Simulation summary

Compound; Symmetry; Case; Theory; Remark; Result; experimental value
WSTe; P-6m2; +2.4% uniaxial strain along [11-20]; LDA; -; calculated band gap Eg 0.00 eV; -
hexagonal PdRuSi; P-62m, hexagonal; +1% (0001) biaxial strain; MACE-MPA-0 (machine-learned potential); -; average volume per atom 14.0 Å^3/atom; -
cubic La2FeTiS6; Fm-3m, cubic; -; PBEsol; -; "a-axis length 9.081 Å; mass density 5.090 g/cm3; mean nearest-neighbor separation 2.417 Å"; -
orthorhombic LiBiZr2Se6; Pmm2, orthorhombic; external pressure of 1.5 GPa; PBEsol; -; average volume per atom 27.5 Å^3/atom; -
orthorhombic Ti3NbCo12; Cmmm, orthorhombic; external pressure of 2.5 GPa; PET-OMAD-S (machine-learned potential); -; average volume per atom 11.0 Å^3/atom; -
cubic IrPb; Pm-3m, cubic; -; r2SCAN; -; average volume per atom 19.2 Å^3/atom; IrPb (P63/mmc): volume 19.21 Å³/atom (diffraction)
trigonal HgZnSTe; P3m1, trigonal; +0.75% (0001) biaxial strain; r2SCAN; -; "E_strain 0.886 meV per atom; average in-plane stress (tensile positive) 0.736 GPa"; -
rhombohedral Au4InBi; R3, rhombohedral; -4.5% (0001) biaxial strain; PBEsol; doubtful; E_strain 42.69 meV per atom; -
tetragonal RbMnTe2; I-4m2, tetragonal; +1.5% (001) biaxial strain; LDA; -; average volume per atom 31.3 Å^3/atom; -
monoclinic Ga4Al2P5Sb; Cm, monoclinic; +0.8% (010) biaxial strain; MACE-MPA-0 (machine-learned potential); -; average volume per atom 22.4 Å^3/atom; -
Zr2TiSnS8; C2/m; +2.4% biaxial strain in the (100) plane; PBE; -; "largest Ti–ligand distance in the first coordination shell 2.472 Å; out-of-plane strain normal to (100) -2.270 %"; -
monoclinic Co3NiCu2; Cm, monoclinic; uniaxially strained by +2% along [010], zero transverse strain; RPBE; -; calculated band gap Eg 0.00 eV; -
AlGaP2; P-4m2; -0.75% uniaxial strain along [110]; PBE; -; lowest zone-center optical phonon frequency (negative if imaginary) 122.2 cm-1; -
InGaSb2; P3m1; -; PBE; -; average volume per atom 33.2 Å^3/atom; -
monoclinic Ag2ZnO2; P21/c, monoclinic; -; PET-OMat-S (machine-learned potential); -; average volume per atom 15.0 Å^3/atom; -
monoclinic ZrTiN2O; Cc, monoclinic; -2% (001) biaxial strain; PET-OMAD-S+D3(BJ) (machine-learned potential); -; "E_strain 12.91 meV per atom; average in-plane stress (tensile positive) -9.470 GPa"; -
orthorhombic ZrTiSi2; Pmmn, orthorhombic; external pressure of 4 GPa; PBE; -; near-Fermi-level density of states (DOS, window half-width ≈ 0.2 eV) 0.388 states/eV per atom; -
rhombohedral LaNdH6; R-3m, rhombohedral; +1.5% (0001) biaxial strain; PET-OMat-S (machine-learned potential); -; average volume per atom 10.7 Å^3/atom; -
monoclinic ZrS2; P21/c, monoclinic; +2.4% (001) biaxial strain; PBEsol; -; "a-axis length 6.189 Å; b-axis lattice constant 6.498 Å; unit cell dimension c 6.175 Å; mass density 4.225 g/cm3; mean nearest-neighbor separation 2.551 Å; shortest Zr–neighbor distance in the first coordination shell 2.525 Å"; unstrained ZrS2 (P-3m1): density 3.82 g/cm³ (pycnometry)
trigonal Zn2SSe; P3m1, trigonal; -1% (0001) biaxial strain; PBE; -; "E_strain 2.123 meV per atom; average in-plane stress (tensile positive) -1.332 GPa"; -
orthorhombic CdBe3SeTe3; Pmm2, orthorhombic; -; MACE-MPA-0 (machine-learned potential); -; average volume per atom 24.5 Å^3/atom; -
trigonal CdZnTe2; P3m1, trigonal; -; PET-MAD-S 1.6 (machine-learned potential); -; lowest zone-center optical phonon frequency (negative if imaginary) 32.12 cm-1; -
monoclinic CsHSO4; -; -0.5% (100) biaxial strain; PBE; -; me* 0.51 m_0; -
Sr2Ag2CTe; P-6m2; -; PET-OMat-S (machine-learned potential); -; average volume per atom 25.5 Å^3/atom; -
orthorhombic Fe3CoNi2; Pmmm, orthorhombic; -; r2SCAN; -; "near-Fermi-level density of states (DOS, window half-width ≈ 0.2 eV) 0.787 states/eV per atom; spin polarisation of the electronic states near the Fermi level -64.66 %; maximum spin magnetic moment on a single atom 2.952 μB"; -
Li3Hg; Fm-3m; +1.6% biaxial strain in the (110) plane; revPBE; -; "near-Fermi-level density of states (DOS, window half-width ≈ 0.2 eV) 0.416 states/eV per atom; average vF 7.921 10⁵ m/s"; -
orthorhombic Bi2Se3; Pnma, orthorhombic; -0.8% (010) biaxial strain; HSE06@PBE; -; calculated minimum direct energy gap 1.323 eV; unstrained Bi2Se3 (tetradymite, R-3m): band gap 0.27 eV (298 K)
tetragonal Mo9PtCoCu; P4mm, tetragonal; -; MACE-MPA-0 (machine-learned potential); -; lowest zone-center optical phonon frequency (negative if imaginary) 65.22 cm-1; -
Ag2TaNbO6; Fm-3m; -; SevenNet-l3i5 (machine-learned potential); -; lowest zone-center optical phonon frequency (negative if imaginary) -132.3 cm-1; -
orthorhombic Al2B3N4P; Imm2, orthorhombic; -; PBE+D3; -; orientationally averaged effective hole mass (harmonic average) 0.424 m_0; -
monoclinic HgZnS2; Cm, monoclinic; -0.8% (001) biaxial strain; r2SCAN; -; calculated minimum direct energy gap 0.869 eV; -
orthorhombic PbSnSSe; Amm2, orthorhombic; uniaxially strained by -0.8% along [100]; r2SCAN+rVV10; -; orientationally averaged effective hole mass (harmonic average) 0.162 m_0; -